* tetragonal NaLaHfSnO6 in I-4, tetragonal, under uniaxial strain of -1.6% in the [110] direction: PBEsol cell volume per atom 12.9 Å^3/atom
* double perovskite Ba2MnMoO6 in Fm-3m: r2SCAN cell volume per atom 13.7 Å^3/atom; vs experimental value: volume 13.62 Å³/atom (diffraction)
* orthorhombic Pt3Zn3AlSn in Amm2, orthorhombic: MACE-MPA-0 (machine-learned potential) cell volume per atom 15.8 Å^3/atom
* In2GaAlN4 in Aem2: PBEsol (remark: doubtful: it relaxed to a cell whose proportions differ from the given one's by over 8%) cell volume per atom 13.0 Å^3/atom
* tetragonal Hg5Se4Te in I-4m2, tetragonal, under uniaxial strain of +0.5% in the [100] direction: Stillinger-Weber (force field) cell volume per atom 29.2 Å^3/atom
* rhombohedral Sc2GaAlO6 in R3, rhombohedral: PBEsol cell volume per atom 10.2 Å^3/atom
* cubic In2Cu in Fm-3m, cubic, at 20 GPa, starting from the Fm-3m structure: PBE+D3(BJ) cell volume per atom 17.4 Å^3/atom
* tetragonal Tl2Pb2CuO6 in I4/mmm, tetragonal: PET-MAD-S 1.6 (machine-learned potential) cell volume per atom 14.8 Å^3/atom